First-principles data

trigonal Ta2BaO6 (No. 162) by GGA-PBEsol => static dielectric constant 17 [lab value: Ta2BaO6 (phase not stated): static permittivity = 22 (film, sputtered)]
chalcopyrite AlAgS2, uniaxial strain ε = +2% along [001] by r²SCAN => static dielectric constant 8
rhombohedral SrSb2SnO6 (No. 146) by r²SCAN (remark: doubtful) => static dielectric constant 7
orthorhombic TaSr2NO3 (No. 63), biaxially strained by -1.2% in the (010) plane by r²SCAN => static dielectric constant 70
tetragonal GaFrO2 (No. 122), biaxially strained by -2.4% in the (001) plane by GGA-PBEsol => static dielectric constant 15
A-type Y2O3 (P-3m1), +2.4% biaxial strain in the (0001) plane by GGA-PBEsol => static dielectric constant 22 [lab value: Y2O3 (Ia-3): static permittivity = 15 (gate dielectric)]
cubic InAgC4N4 (No. 215) by GGA-PBEsol => static dielectric constant 3
BiInO3 (Pna21), +2.4% biaxial strain in the (001) plane by r²SCAN => static dielectric constant 70 [lab value: BiInO3 (Pnma): static permittivity = 45 (film, impedance analyser)]
triclinic NaGe2H3O5 (No. 1) by r²SCAN => static dielectric constant 8
trigonal Ga3InP4 (No. 156), biaxially strained by -3.6% in the (10-10) plane by r²SCAN (remark: doubtful) => static dielectric constant 11
Be2CdZn2S5 (R3m), at 8 GPa by GGA-PBEsol => static dielectric constant 8
Al3InS6 (Cm) by GGA-PBEsol => static dielectric constant 7
hexagonal ZnBaBO3F (No. 174), biaxially strained by +3% in the (11-20) plane by r²SCAN => static dielectric constant 12
monoclinic Ca3PCl3 (No. 6), in the Cd3PCl3 lattice by r²SCAN => static dielectric constant 7
orthorhombic PdNa2O2 (No. 36) by GGA-PBEsol => static dielectric constant 9
monoclinic GaAlMg2Li2O6 (No. 5) by GGA-PBEsol => static dielectric constant 14
La2Y2O4TeSe (Amm2) by r²SCAN => static dielectric constant 27
CaCdNH (P63mc) by GGA-PBEsol => static dielectric constant 12
HfSn3O8 (P-4m2), -1.5% uniaxial strain along [001] by GGA-PBEsol => static dielectric constant 10
rhombohedral RhLiNa2Cl6 (No. 146), uniaxially strained by +1.6% along [0001], zero transverse strain by GGA-PBEsol => static dielectric constant 6
Sn2OFBr (Cmme) by r²SCAN+D3(BJ)-ATM (remark: doubtful: the cell's symmetry or starting geometry may have kept it from a lower structure) => static dielectric constant 106
monoclinic Ba2CN2Cl2 (No. 12) by GGA-PBEsol => static dielectric constant 8
YInSc2Al2N6 (Cm), +4.5% shear strain between [001] and [010] by GGA-PBEsol => static dielectric constant 43
monoclinic Ti2HfMg3N6 (No. 12) by GGA-PBEsol (remark: doubtful) => static dielectric constant 403